MACE-MPA-0 (a learned potential that was trained on PBE), at its own relaxed structure and not DFT's gives pyrite-type MnTe2 [No. 205] a formation energy of -0.15 eV per atom. Measurements on it find a formation enthalpy of -125.6 kJ/mol.
MS2 predicts that Na3Li(SO4)2·6H2O [No. 161] has a formation energy of -1.37 eV per atom.
vdW-DF2 gives Fe2GeO4 [Fd-3m] a formation energy of -1.46 eV per atom.
MS2 gives M'-YTaO4 [P2/c] a formation energy of -3.34 eV per atom. Experiment gives it a formation enthalpy of -2067 kJ/mol (M' monoclinic, powder, 298 K, oxide melt solution calorimetry with literature oxide enthalpies).
MACE-MPA-0 (a learned potential that was trained on PBE), at its own relaxed structure and not DFT's gives half-Heusler SnNiHf [No. 216] a formation energy of -0.63 eV per atom.
PBE+D3 predicts that CdCs2Ge3S8 [No. 19] has a formation energy of -0.74 eV per atom.
HSE06, corrected for spin-orbit coupling predicts that Tl2O3 [Ia-3] has a formation energy of -0.55 eV per atom. As measured, it has a formation enthalpy of -390.6 kJ/mol (298 K).
DFT (LDA) gives hemimorphite (Zn4Si2O7(OH)2·H2O) a formation energy of -1.99 eV per atom. Experimentally, it has a formation enthalpy of -3865 kJ/mol for Zn4Si2H4O10 (298.15 K, melt solution calorimetry).
vdW-DF2 gives tetragonal Mn2B [No. 140] a formation energy of -0.26 eV per atom. In experiments on it, the formation enthalpy is -91.6 kJ/mol (tetragonal, 298 K).
optB86b-vdW predicts that EuPO4 [P21/c] has a formation energy of -2.88 eV per atom. In experiments on it, the formation enthalpy is -1870 kJ/mol (powder, 298 K, oxide melt solution calorimetry).
HSEsol gives HgTlCl3 [No. 62] a formation energy of -0.88 eV per atom.
revPBE gives FeBiBa2S5 [No. 62] a formation energy of -1.16 eV per atom.
DFT-HSE06 gives Ta2MgBa3O9 [No. 164] a formation energy of -3.12 eV per atom.
revPBE+D3 gives Cr5B3 [I4/mcm] a formation energy of -0.48 eV per atom. When it is measured, the formation enthalpy is -248.9 kJ/mol, or -0.3225 eV/atom (tetragonal, 298 K).
vdW-DF3-opt2 gives beta-SrCN2 [R-3m] a formation energy of -0.95 eV per atom. In experiments on SrCN2 (phase not stated), the formation enthalpy is -72.5 kcal/mol (298 K).
r2SCAN0 predicts that matlockite-type PbBrF has a formation energy of -1.89 eV per atom.
PET-MAD (a learned potential that was trained on r2SCAN), at its own relaxed structure and not DFT's predicts that CrB-type PtZr has a formation energy of -1.21 eV per atom. Measurements on it find a formation enthalpy of -190 kJ/mol.
MS2 gives chalcopyrite GaAgSe2 a formation energy of -0.40 eV per atom. Experimentally, GaAgSe2 (I-42d) has a formation enthalpy of -239.4 kJ/mol (298 K, EMF).
r2SCANh gives NiCr2O4 [Fd-3m] a formation energy of -2.20 eV per atom. Experimentally, it has a formation enthalpy of -1375.7 kJ/mol (cubic, 298 K).
DFT-PBE predicts that KAg2SbS3 [P-1] has a formation energy of -0.45 eV per atom.
RPBE predicts that PbVO2(SeO3)F [Pbca] (remark: it relaxed far from the starting structure) has a formation energy of -1.60 eV per atom.
BEEF-vdW gives CuTlSe2 [No. 122] a formation energy of -0.21 eV per atom. Measurements on CuTlSe2 (I-42d) find a formation enthalpy of -97.91 kJ/mol (298 K, EMF).
vdW-DF2 gives rhombohedral Ni3S2 a formation energy of -0.32 eV per atom. Experimentally, it has a formation enthalpy of -216.3 kJ/mol (hexagonal, 298 K).
r2SCANh gives NdB4 [P4/mbm] a formation energy of -0.64 eV per atom. Measurements on it find a formation enthalpy of -266 kJ/mol (give or take 0.016, at 298 K).